Calculated properties

Within r²SCAN, MoTc4N3 (space group P-6m2) is found to have a mass per unit volume of 10.10 g/cm3, a cohesive energy (E_coh) of 5.90 eV per atom and a D(EF) of 0.529 per eV per atom. orthorhombic Fe₄ScSi₂ (space group Pnnm) was studied in r²SCAN, where its mean atomic volume equals 13.2 Å3/atom. orthorhombic Fe₃Cs₂As₄ (space group Ibam) was studied in r²SCAN, where its mass per unit volume equals 5.06 g/cm3, its formation energy with respect to competing phases equals 118 meV/atom and its cohesive energy (E_coh) equals 3.29 eV per atom. Within HSE06, rhombohedral Bi₃Tm₂Tl₅Te₁₀ (space group R3̄m) (remark: 4f levels left out) is found to have a computed band gap of 0.78 eV. tetragonal FeBr₂ (space group I4̄2d) was studied in r2SCAN+U+rVV10, where its total magnetic moment per atom equals 0.00 μB per atom. In the lab, FeBr2 (P-3m1) shows a saturation moment per atom of 1.416 μB (in a saturating field, 4.2 K, magnetization above the metamagnetic transition at 3.15 T). cubic NbCsF₆ (space group F4̄3m) was studied in HSE06, where its mean atomic volume equals 26.4 Å3/atom. As measured, NbCsF6 (R-3) has a volume of 18.22 Å³/atom (diffraction). Within PBE, hexagonal ZnCeSi (space group P6₃/mmc) is found to have a mean atomic volume of 20.9 Å3/atom. tetragonal Ni₂VLuSb₂ (space group I4̄2d) was studied in r²SCAN, where its mass per unit volume equals 8.70 g/cm3, its formation energy with respect to competing phases equals 65 meV/atom, its cohesive energy (E_coh) equals 4.44 eV per atom and its D(EF) equals 0.46 per eV per atom. Within PBE, vacancy-ordered double perovskite SnRb₂Br₆ (space group Fm3̄m) is found to have a computed band gap of 1.32 eV. Within r2SCAN+rVV10, tetragonal RhLaSi (space group P4/nmm) is found to have a mass per unit volume of 7.13 g/cm3, a formation energy with respect to competing phases of 43 meV/atom, a cohesive energy (E_coh) of 5.95 eV per atom and a D(EF) of 0.58 per eV per atom. Within HSE06, orthorhombic PdSrKSb (space group Ama2) is found to have a computed band gap of 0.65 eV. Within PBE, hexagonal MgOHCl (space group P6₃mc) is found to have a formation energy from the elements of -1.81 eV per atom. Measurements on MgOHCl (phase not stated) find a formation enthalpy of -191.3 kcal/mol (298 K).